Simulation summary

compound, symmetry, functional, remark, result, experiment
C40 chromium disilicide, -, PBE+D3, -, cell length a 4.351 Å; c 6.294 Å, "a = 4.432, c = 6.365 Å (polycrystal, X-ray diffraction)"
Zn2In2S5, R3m, DFT (PBE), -, cell length a 3.921 Å; c 46.377 Å, "a = 3.85, c = 46.27 Å (IIIa, 300 K)"
scheelite zirconium orthogermanate, -, r2SCAN+D4, -, cell length a 4.864 Å; c 10.564 Å, "a = 4.871, c = 10.57 Å (scheelite)"
monoclinic molybdenum(III) sulfide (Mo₂S₃), P2₁/m, vdW-DF3-opt2, -, cell length a 6.096 Å; lattice parameter b 3.185 Å; c 8.603 Å; β 102.54 °, -
marcasite-type chromium diantimonide, -, MS2, -, cell length a 5.973 Å; lattice parameter b 6.871 Å; c 3.289 Å, "a = 6.034, b = 6.866, c = 3.266 Å (polycrystal, X-ray diffraction, on the paper's own axes)"
monoclinic TlAsSe₂, P2₁/c, SCAN, -, cell length a 6.325 Å; lattice parameter b 24.101 Å; c 12.633 Å; β 108.91 °, -
CdI2-type iron diiodide, -, revPBE, it relaxed far from the starting structure, cell length a 4.089 Å; c 9.472 Å, "a = 4.05, c = 6.76 Å (CdI2 type (C6))"
covellite copper(II) sulphide, P6₃/mmc, HSEsol, -, cell length a 3.760 Å; c 16.188 Å, "a = 3.792, c = 16.34 Å (covellite)"